In the lab, unstrained InP (F-43m) shows a band gap of 1.34 eV (298 K). According to DFT-PBEsol, indium monophosphide (+0.8% uniaxial strain parallel to [110]) has a calculated energy gap of 0.52 eV.
According to DFT-HSE06, MgTi2O4 (Fd-3m) (+1% uniaxial strain along [001]) has a calculated energy gap of 0.00 eV.
Experiment gives unstrained SnS2 (P-3m1) a band gap of 2.28 eV (single crystal, XPS and inverse photoemission). At the DFT-r2SCAN level, stannic sulfide (Fd-3m) (applied [001]–[110] shear of +3.6%) shows a calculated energy gap of 1.41 eV.
Measurements on AgInO2 (R-3m) find a band gap of 2.05 eV (3-layer polytype, powder, diffuse reflectance). At the DFT-HSE06 level, delafossite silver indium oxide (R-3m) shows a calculated energy gap of 1.65 eV.
At the N12-SX level, ordered Ga0.5Al0.5P0.5As0.5 (R3m) (at the lattice parameters of InAlPAs) shows a calculated energy gap of 1.58 eV.
At the DFT-PBEsol level, scheelite calcium wolframate (-1% uniaxial strain parallel to [001]) shows a calculated energy gap of 4.09 eV.
According to DFT-HSE06, GaAl2B2P5 (Cm) (+3% uniaxial strain parallel to [010]) has a calculated energy gap of 1.40 eV.
Experiment gives In2Te3 (α, F-43m) a band gap of 1.2 eV (0 K). According to r2SCAN-L, Bi2Te3-type indium sesquitelluride has a calculated energy gap of 0.00 eV.
According to DFT-r2SCAN, NbTaMo4 (Cmm2) has a calculated energy gap of 0.00 eV.
When SrO (Fm-3m) is measured, the band gap is 5.8 eV. According to DFT-HSE06, zinc blende strontium monoxide has a calculated energy gap of 3.87 eV.
At the B1WC level, CsBr2 (C2/m) (at the lattice parameters of FrBr2) shows a calculated energy gap of 3.19 eV.
According to DFT-HSE06, AuGeAs2 (C2/m) (ε_biax = +2% in the (100) plane) has a calculated energy gap of 0.00 eV.